First-principles data

Ag5F4I (I4/m) (+2.25% biaxial strain in the (001) plane) was studied in HSE06, where its a-axis lattice constant equals 8.279 Å, its c-axis lattice parameter equals 5.382 Å, its density equals 6.682 g/cm^3, its avg. NN distance rNN equals 2.388 Å, its min. I–1NN distance equals 2.691 Å and its largest I–ligand distance in the first coordination shell equals 2.877 Å.
Pt₂Mg₄YSr (#38) was studied in r²SCAN, where its a-axis lattice constant equals 8.267 Å, its cell parameter along the b axis equals 4.215 Å, its c-axis lattice parameter equals 10.58 Å, its density equals 5.983 g/cm^3 and its avg. NN distance rNN equals 2.816 Å.
Within r²SCAN, IrPd₂CoGe₈ (#5) is found to have an a-axis lattice constant of 5.880 Å, a cell parameter along the b axis of 11.39 Å, a c-axis lattice parameter of 5.819 Å, a density of 8.903 g/cm^3, an avg. NN distance rNN of 2.515 Å and a lattice angle β of the conventional cell of 90.10 °.
Within HSE06+D3, C₂H₆N₁₀O₂ (#2) (under an applied pressure of 4.5 GPa) is found to have an a-axis lattice constant of 4.626 Å, a cell parameter along the b axis of 5.638 Å, a c-axis lattice parameter of 6.427 Å, a density of 2.168 g/cm^3, an avg. NN distance rNN of 1.203 Å and a min. C–1NN distance of 1.325 Å. In the lab, C2H6N10O2 (P-1) shows a = 4.75, b = 5.893, c = 6.704 Å (single crystal, 153.15 K, single-crystal X-ray diffraction, on the paper's own axes).
IrSbTe (P213) was studied in HSE06, where its a-axis lattice constant equals 6.403 Å, its density equals 11.17 g/cm^3, its avg. NN distance rNN equals 2.650 Å, its min. Ir–1NN distance equals 2.643 Å and its largest Ir–ligand distance in the first coordination shell equals 2.663 Å. Experiment gives it a = 6.397 Å (pyrite type, 298 K, ordered) and a density of 11.2 g/cm³ (pyrite type, 298 K, ordered, X-ray density).
Within PBEsol, NiCo₃Fe₃ (#42) is found to have an a-axis lattice constant of 2.844 Å, a cell parameter along the b axis of 3.905 Å, a c-axis lattice parameter of 27.30 Å, a density of 8.830 g/cm^3 and an avg. NN distance rNN of 2.406 Å.
Within r²SCAN, CsKGe2As2 (P3m1) is found to have an a-axis lattice constant of 3.949 Å, a c-axis lattice parameter of 13.00 Å, a density of 4.417 g/cm^3 and an avg. NN distance rNN of 2.858 Å.
Within r²SCAN, Fe5Co2Ni (R3m) is found to have an a-axis lattice constant of 4.013 Å, a c-axis lattice parameter of 19.71 Å, a density of 8.259 g/cm^3 and an avg. NN distance rNN of 2.439 Å.
Within r²SCAN, Hf6Co4Si3Ge3 (Amm2) is found to have an a-axis lattice constant of 12.84 Å, a cell parameter along the b axis of 3.833 Å, a c-axis lattice parameter of 9.991 Å, a density of 10.87 g/cm^3 and an avg. NN distance rNN of 2.449 Å.
Within PBEsol, Pt3AgIn2 (P4/mmm) is found to have an a-axis lattice constant of 2.990 Å, a density of 15.24 g/cm^3 and an avg. NN distance rNN of 2.800 Å.
Within r²SCAN, Hf6PtAl2 (P-62m) (+1.6% uniaxial strain along [1-100]) is found to have an a-axis lattice constant of 7.986 Å, a c-axis lattice parameter of 3.323 Å, a density of 12.08 g/cm^3, an avg. NN distance rNN of 2.825 Å, a min. Al–1NN distance of 2.923 Å and a largest Al–ligand distance in the first coordination shell of 2.964 Å. In experiments on unstrained Hf6PtAl2 (P-62m), a = 7.905, c = 3.344 Å (polycrystal, X-ray powder diffraction).
CdZn₅B₂P₂O₁₄ (#1) was studied in r²SCAN, where its a-axis lattice constant equals 4.950 Å, its cell parameter along the b axis equals 8.015 Å, its c-axis lattice parameter equals 8.172 Å, its density equals 4.591 g/cm^3, its avg. NN distance rNN equals 1.608 Å and its min. O–1NN distance equals 1.375 Å.
In₇Te₁₀ (#155) (under an applied pressure of 4.5 GPa) was studied in r²SCAN, where its a-axis lattice constant equals 14.36 Å, its c-axis lattice parameter equals 18.48 Å, its density equals 6.278 g/cm^3, its avg. NN distance rNN equals 2.740 Å, its min. Te–1NN distance equals 2.703 Å and its largest Te–ligand distance in the first coordination shell equals 2.833 Å. As measured, In7Te10 (R32) at ambient pressure has a = 14.873, c = 18.91 Å (diffraction).
Within r²SCAN, ZnCu₂GeTe₄ (#82) (under an applied pressure of 6 GPa) is found to have an a-axis lattice constant of 5.847 Å, a c-axis lattice parameter of 11.63 Å, a density of 6.475 g/cm^3, an avg. NN distance rNN of 2.503 Å, a min. Cu–1NN distance of 2.478 Å and a largest Cu–ligand distance in the first coordination shell of 2.499 Å. When ZnCu2GeTe4 (stannite, I-42m) at ambient pressure is measured, the density is 6.067 g/cm³ (300 K, X-ray).
AlIn₂P₃ (#12) was studied in r²SCAN, where its a-axis lattice constant equals 6.120 Å, its cell parameter along the b axis equals 4.485 Å, its c-axis lattice parameter equals 8.733 Å, its density equals 4.879 g/cm^3, its avg. NN distance rNN equals 2.517 Å and its lattice angle β of the conventional cell equals 97.06 °.
Within r2SCAN+D3(BJ), C8H7BrO2 (P-1) (at 6 GPa) is found to have an a-axis lattice constant of 6.697 Å, a cell parameter along the b axis of 6.848 Å, a c-axis lattice parameter of 7.345 Å, a density of 2.394 g/cm^3, an avg. NN distance rNN of 1.181 Å and a min. C–1NN distance of 1.075 Å. In experiments on C8H7BrO2 (P-1), a = 7.11, b = 7.747, c = 7.835 Å (single crystal, 173 K, single-crystal X-ray diffraction, on the paper's own axes).
Within r²SCAN, MoTi₃C₄ (#139) is found to have an a-axis lattice constant of 4.317 Å, a c-axis lattice parameter of 8.676 Å, a density of 5.906 g/cm^3 and an avg. NN distance rNN of 2.152 Å.
ZnSn₃S₄ (#221) was studied in PBEsol, where its a-axis lattice constant equals 5.589 Å, its density equals 5.228 g/cm^3 and its avg. NN distance rNN equals 2.795 Å.
Within r²SCAN, TiSrP₂O₈ (#15) is found to have an a-axis lattice constant of 16.51 Å, a cell parameter along the b axis of 5.184 Å, a c-axis lattice parameter of 8.151 Å, a density of 3.467 g/cm^3, an avg. NN distance rNN of 1.650 Å and a lattice angle β of the conventional cell of 116.7 °. In experiments on TiSrP2O8 (C2/c), a = 16.462, b = 5.172, c = 8.119 Å (single crystal, single-crystal X-ray diffraction, on the paper's own axes) and the density is 3.492 g/cm³ (single crystal, 298 K, X-ray density, single-crystal X-ray diffraction).
TiTaSi₃C₅ (#8) was studied in r²SCAN, where its a-axis lattice constant equals 10.49 Å, its cell parameter along the b axis equals 3.183 Å, its c-axis lattice parameter equals 7.995 Å, its density equals 5.324 g/cm^3, its avg. NN distance rNN equals 1.919 Å and its lattice angle β of the conventional cell equals 119.3 °.
Within r²SCAN, PtFeCa₂O₆ (#148) is found to have an a-axis lattice constant of 5.510 Å, a c-axis lattice parameter of 12.90 Å, a density of 6.271 g/cm^3 and an avg. NN distance rNN of 2.019 Å.
Mn₄GeC₂As (#187) was studied in PBEsol, where its a-axis lattice constant equals 2.961 Å, its c-axis lattice parameter equals 11.33 Å, its density equals 7.552 g/cm^3 and its avg. NN distance rNN equals 2.107 Å.
Within r²SCAN, AlPtZr (#189) (-1% uniaxial deformation along [11̄00]) is found to have an a-axis lattice constant of 6.771 Å, a c-axis lattice parameter of 3.995 Å, a density of 9.802 g/cm^3, an avg. NN distance rNN of 2.671 Å, a min. Al–1NN distance of 2.596 Å and a largest Al–ligand distance in the first coordination shell of 3.171 Å.
Within r²SCAN, Ta4Mo2C3 (P3m1) is found to have an a-axis lattice constant of 3.098 Å, a c-axis lattice parameter of 14.45 Å, a density of 13.16 g/cm^3 and an avg. NN distance rNN of 2.157 Å.
Ba4Ta2O9 (P63/m) (+1.2% uniaxial strain along [1-100]) was studied in HSE06, where its a-axis lattice constant equals 6.140 Å, its c-axis lattice parameter equals 16.44 Å, its density equals 6.580 g/cm^3, its avg. NN distance rNN equals 2.147 Å, its min. Ta–1NN distance equals 1.891 Å and its largest Ta–ligand distance in the first coordination shell equals 1.894 Å. Experimentally, unstrained Ba4Ta2O9 (P63/m) has a = 6.189, c = 16.128 Å (diffraction).
Within r²SCAN, Ta3Ni (Cmmm) (at 8 GPa) is found to have an a-axis lattice constant of 3.481 Å, a cell parameter along the b axis of 4.270 Å, a c-axis lattice parameter of 8.364 Å, a density of 16.07 g/cm^3, an avg. NN distance rNN of 2.602 Å and an average distance from the Ni site to its 14 nearest neighbors of 2.823 Å.
Within r2SCAN+D3(BJ), Ti₂ZrHfS₄Se₄ (#12) (under an applied pressure of 2 GPa) is found to have an a-axis lattice constant of 11.55 Å, a cell parameter along the b axis of 7.112 Å, a c-axis lattice parameter of 8.405 Å, a density of 5.304 g/cm^3, an avg. NN distance rNN of 2.491 Å and a min. Se–1NN distance of 2.550 Å.
wurtz-stannite GaCd₂AgS₄ (-1.2% uniaxial deformation along [001]) was studied in r²SCAN, where its a-axis lattice constant equals 8.210 Å, its cell parameter along the b axis equals 6.955 Å, its c-axis lattice parameter equals 6.555 Å, its density equals 4.709 g/cm^3, its avg. NN distance rNN equals 2.377 Å and its min. Ag–1NN distance equals 2.557 Å. In the lab, GaCd2AgS4 (Pmn21) shows a = 8.139, b = 6.939, c = 6.601 Å (on the paper's own axes). In the lab, unstrained GaCd2AgS4 (orthorhombic, Pmn21) shows a density of 4.7557 g/cm³ (X-ray density).
SnIn₂MgN₄ (#25) was studied in r²SCAN, where its a-axis lattice constant equals 3.664 Å, its cell parameter along the b axis equals 4.698 Å, its c-axis lattice parameter equals 6.549 Å, its density equals 6.315 g/cm^3 and its avg. NN distance rNN equals 2.100 Å.
Within PBEsol, Cu₃Ag₂Co₂ (#8) is found to have an a-axis lattice constant of 8.596 Å, a cell parameter along the b axis of 2.636 Å, a c-axis lattice parameter of 7.861 Å, a density of 9.800 g/cm^3, an avg. NN distance rNN of 2.508 Å and a lattice angle β of the conventional cell of 94.16 °.
Pd₈Mn (#139) ((110)-plane biaxial strain: -0.5%) was studied in r²SCAN, where its a-axis lattice constant equals 8.306 Å, its c-axis lattice parameter equals 3.877 Å, its density equals 11.25 g/cm^3, its avg. NN distance rNN equals 2.734 Å, its min. Pd–1NN distance equals 2.728 Å and its largest Pd–ligand distance in the first coordination shell equals 2.803 Å.
Within HSE06, R-Nb₂O₅ (#12) ((100)-plane biaxial strain: -0.75%) is found to have an a-axis lattice constant of 12.90 Å, a cell parameter along the b axis of 3.789 Å, a c-axis lattice parameter of 3.948 Å, a density of 4.574 g/cm^3, an avg. NN distance rNN of 1.842 Å and a min. O–1NN distance of 1.761 Å. As measured, unstrained Nb2O5 (phase not stated) has a density of 4.55 g/cm³.